DFT results

At the GGA-PBEsol level, magnetite (Fe3O4) (Fd-3m) shows a volume of 10.1 Å³ per atom. Measurements on it find a volume of 10.57 Å³/atom (diffraction). At the LDA level, InGaS2 (P-6m2) shows a hole mass (harmonic mean over directions) of 0.293 m_e. At the r²SCAN level, β-Ge3N4 (P63/m) (-1.5% biaxial strain in the (0001) plane) shows a computed band gap of 2.94 eV. At the PET-OMAD-S (machine-learned potential) level, tetragonal Rb5Cl4I (P4/mmm) (lattice parameters set to Cs5Cl4I values) shows a lowest optical phonon at the zone centre (negative if imaginary) of -27.34 cm⁻¹. At the PET-OMat-S (machine-learned potential) level, tetragonal CsPbBr2I (P4/mmm) (+0.8% (100) biaxial strain) shows a lowest optical phonon at the zone centre (negative if imaginary) of -27.39 cm⁻¹. According to PET-MAD-S 1.6 (machine-learned potential), 4H-germanium (P6_3/mmc) (+5.4% shear, axes [1-100] and [11-20]) has an energy relative to the unstrained cell of 7.695 meV/atom and a shear stress of 2.080 GPa. At the GGA-PBEsol level, rock-salt InN (Fm-3m) shows a volume of 12.5 Å³ per atom. Experimentally, InN (P63mc) has a volume of 15.39 Å³/atom (diffraction). At the GGA-PBEsol level, tetragonal AuNiO2 (P-4m2) (uniaxial strain ∥ [110]: +1.2%) shows a lattice constant a of 2.925 Å, a lattice constant c of 11.05 Å, a density of 10.10 g/cm³, a mean distance to the nearest neighbour of 1.982 Å, a shortest distance from Au to its first shell of neighbours of 2.144 Å and a longest distance from Au to its first shell of neighbours of 2.151 Å. According to PET-OMat-S (machine-learned potential), cubic yttrium chromite (Pm-3m) (remark: not the ground state) has a volume of 11.4 Å³ per atom. According to GGA-PBE, cubic Ti4GeC3 (P-43m) has a volume of 15.4 Å³ per atom. At the GGA-PBE level, a sheet of gallium telluride (under an in-plane biaxial strain of -1.2%) shows an electron affinity of 3.80 eV. At the GGA-PBEsol level, beta-silicon carbide shows a density of 3.204 g/cm³, a mean distance to the nearest neighbour of 1.890 Å, a lattice constant a of 4.364 Å and a shortest distance from Si to another atom of 1.890 Å. In the lab, it shows a density of 3.21 g/cm³ (β (3C), 293 K) and a = 4.349 Å (β (cubic)). According to r²SCAN, hexagonal AlWCo6 (P-6m2) (remark: doubtful: it includes the strain energy of another functional's geometry) has an energy of formation of 0.02 eV per atom. According to SevenNet-l3i5 (machine-learned potential), tetragonal TaNb2P3 (I4/mmm) (remark: doubtful: it relaxed to a cell whose proportions differ from the given one's by over 8%) has an energy of formation of -0.71 eV per atom. According to GGA-PBEsol, orthorhombic AgAu2 (Immm) has a lattice constant a of 2.854 Å, a lattice constant b of 4.097 Å, a lattice constant c of 8.643 Å, a density of 16.49 g/cm³, a mean distance to the nearest neighbour of 2.854 Å and a shortest distance from Au to its first shell of neighbours of 2.854 Å. According to PBE+D3(BJ), hexagonal NbPBr (P-6m2) has an energy of formation of -0.41 eV per atom. According to MACE-MPA-0 (machine-learned potential), trigonal CuRhAl (P3m1) has a shear modulus (Hill average) of 55.07 GPa, a Young's modulus (Hill average) of 145.7 GPa, an elastic constant C11 of 208.4 GPa, an elastic constant C12 of 90.09 GPa, an elastic constant C13 of 94.81 GPa and an elastic constant C33 of 265.5 GPa. According to GGA-PBE, cubic K2ZnZrSe4 (F-43m) has a mean electron mass of 0.49 electron masses. At the PET-MAD-S 1.6 (machine-learned potential) level, hexagonal Ca2SSe (P-6m2) (remark: without LO-TO splitting) shows a top optical phonon of 230 cm⁻¹. At the r²SCAN level, cubic lithium fluoride (Pm-3m) shows a density of 2.740 g/cm³, a mean distance to the nearest neighbour of 2.169 Å, a lattice constant a of 2.505 Å and a shortest distance from Li to another atom of 2.169 Å. Experimentally, LiF (cubic, Fm-3m) has a density of 2.63 g/cm³. According to GGA-PBEsol, a sheet of HfZrSn2Se8 (uniaxial ε = -2.4% along the shortest lattice translation) has a lattice constant a of 7.297 Å, a lattice constant b of 13.44 Å, a mean distance to the nearest neighbour of 2.671 Å, a height between the outermost atoms of 3.208 Å, a shortest distance from Hf to its first shell of neighbours of 2.649 Å and a longest distance from Hf to its first shell of neighbours of 2.684 Å. According to LDA, tetragonal Bi2S2Te (I4_1md) has a volume of 29.7 Å³ per atom. At the GGA-PBEsol level, a sheet of Sc2Se2Te shows an electron affinity of 4.69 eV. According to HSE, Al4PAs2Sb (I-42m) has a computed band gap of 1.84 eV.